Simulation summary

1. In3GaAlN5 (Cm): DFT-PBE D_calc 6.089 g/cc, average nearest-neighbor distance 2.005 angstrom, lattice parameter a 11.34 angstrom, b 3.390 angstrom, c lattice constant 8.345 angstrom, lattice parameter β (conventional cell) 119.6 degrees
2. MoWS4, 2D sheet, -1% biaxial strain in its plane: DFT-r2SCAN VBM depth below vacuum 5.99 eV
3. CuCo3 (Pmmm): EAM (force field) mean atomic volume 11.3 Å3/atom
4. MgZn2O3 (P63mc), +0.8% uniaxial strain along [1-100]: DFT-PBEsol ⟨ε⊥⟩ -0.293 %
5. MoVN2 (P-3m1): DFT-PBEsol density of states within about 0.2 eV of the Fermi energy 0.468 states/eV per atom, mean Fermi speed 4.999 10⁵ m/s
6. SnSi6C7 (R3m), +2% biaxial strain in the (0001) plane, other dimensions held: DFT-r2SCAN average nearest-neighbor distance 1.904 angstrom, shortest C–neighbor distance in the first coordination shell 1.847 angstrom, longest C bond length in the first coordination shell 2.064 angstrom
7. InNiLi2 (F-43m): MACE-MPA-0 (machine-learned potential) Voigt–Reuss–Hill shear modulus 27.77 GPa, E_Hill 71.31 GPa, c11 73.46 GPa, c12 45.80 GPa, c44 44.14 GPa, ν_VRH 0.284
8. HfY2SiO7 (Cm), +1% uniaxial strain along [001], other dimensions held: PBE0@PBE computed minimum vertical band gap 7.333 eV
9. AlAg2LaO4 (C2/m), at 10 GPa: DFT-PBEsol lattice parameter a 12.01 angstrom, b 3.125 angstrom, c lattice constant 5.800 angstrom, D_calc 6.827 g/cc, average nearest-neighbor distance 1.978 angstrom, average nearest-neighbor distance at the 2-coordinate Ag site 2.000 angstrom
10. W2SSeTe2 (P3m1), at 0.5 GPa: r2SCAN+rVV10 volume strain εV -1.162 %
11. pyrite-type NiS2 (Pa-3): AM05 density of states within about 0.4 eV of the Fermi energy 0.725 states/eV per atom
12. Ga2SeS (P-6m2), +2% uniaxial strain along [1-100]: GLLB-SC conduction-band effective mass 0.19 m0
13. Mg4SeTe3 (P3m1), +1.5% biaxial strain in the (0001) plane: vdW-DF-cx mean atomic volume 32.7 Å3/atom
14. CaSnS2 (R-3m): DFT-PBE harmonic average of the effective mass of holes over crystal directions 0.322 m0
15. AuMn2 (I4/mmm): DFT-PBE (remark: not the ground state) net spin moment 2.33 μB/atom
16. famatinite (Cu3SbS4), +1% biaxial strain in the (001) plane: DFT-r2SCAN lattice parameter a 5.426 angstrom, c lattice constant 10.60 angstrom, D_calc 4.690 g/cc, average nearest-neighbor distance 2.313 angstrom, shortest S–neighbor distance in the first coordination shell 2.292 angstrom, longest S bond length in the first coordination shell 2.444 angstrom [measured: unstrained Cu3SbS4 (I-42m): a = 5.38 Å (X-ray powder photographs); unstrained Cu3SbS4 (famatinite, I-42m): density = 4.52 g/cm³ (given as specific gravity)]
17. Ge5SiN8 (R-3m), +2% biaxial strain in the (10-10) plane: WC computed minimum vertical band gap 1.763 eV
18. GeS (P63mc): r2SCAN+rVV10 (remark: doubtful: it relaxed to a cell whose proportions differ from the given one's by over 8%; without LO-TO splitting) top zone-centre optical mode 380 cm⁻¹
19. Ni6CoFe7 (P4/mmm), -2.4% uniaxial strain along [001]: DFT-PBEsol mean atomic volume 10.7 Å3/atom
20. Zn5Cd3S8 (P3m1), +1% uniaxial strain along [1-100]: DFT-r2SCAN strain-induced change in total energy 0.375 meV atom⁻¹, uniaxial stress (tension positive) 0.691 GPa
21. In2Ga3P5 (R3m): DFT (LDA) conduction-band effective mass 0.08 m0
22. Hf2CTa (Imm2): DFT-PBEsol mean atomic volume 16.2 Å3/atom
23. niobium monophosphide (I4_1md), -1.6% biaxial strain in the (100) plane: DFT-PBEsol c lattice constant 11.11 angstrom, D_calc 6.737 g/cc, average nearest-neighbor distance 2.502 angstrom, shortest Nb–neighbor distance in the first coordination shell 2.493 angstrom, longest Nb bond length in the first coordination shell 2.514 angstrom, out-of-plane strain normal to (100) 1.442 % [measured: unstrained NbP (NbP type, room-temperature phase, I41md): a = 3.325, c = 11.38 Å; unstrained NbP (tetragonal, I41md): density = 6.54 g/cm³ (theoretical density)]
24. Bi2Mg2Ba (P-3m1), -3% biaxial strain in the (0001) plane: PET-OMAD-S+D3(BJ) (machine-learned potential) strain-induced change in total energy 12.70 meV atom⁻¹, average in-plane stress (σxx + σyy)/2 (tensile > 0) -2.218 GPa
25. Hf2CN (R-3m): MACE-MPA-0 (machine-learned potential) mean atomic volume 12.0 Å3/atom
26. Mo3Ta2ZrC6 (P2/m), +1.6% biaxial strain in the (001) plane: DFT-PBEsol longest C bond length in the first coordination shell 2.295 angstrom, out-of-plane strain normal to (001) -1.239 %
27. In3NP2 (P3m1): DFT-PBEsol mean atomic volume 21.9 Å3/atom
28. Hf2CaSrO6 (Imm2): DFT-PBEsol (remark: doubtful: it includes the strain energy of another functional's geometry) E_form -3.40 eV per atom
29. Al2TeSe (R3m): PBE+D3(BJ) mean atomic volume 27.4 Å3/atom
30. SnGeSeTe (Pmn2_1), -1.5% biaxial strain in the (010) plane: rev-vdW-DF2 strain-induced change in total energy 3.499 meV atom⁻¹, average in-plane stress (σxx + σyy)/2 (tensile > 0) -1.311 GPa
31. Al8NiCuTa2 (P4/mmm): SevenNet-l3i5 (machine-learned potential) mean atomic volume 18.4 Å3/atom
32. Nb4CN3 (Pmm2): DFT (LDA) computed band gap 0.00 eV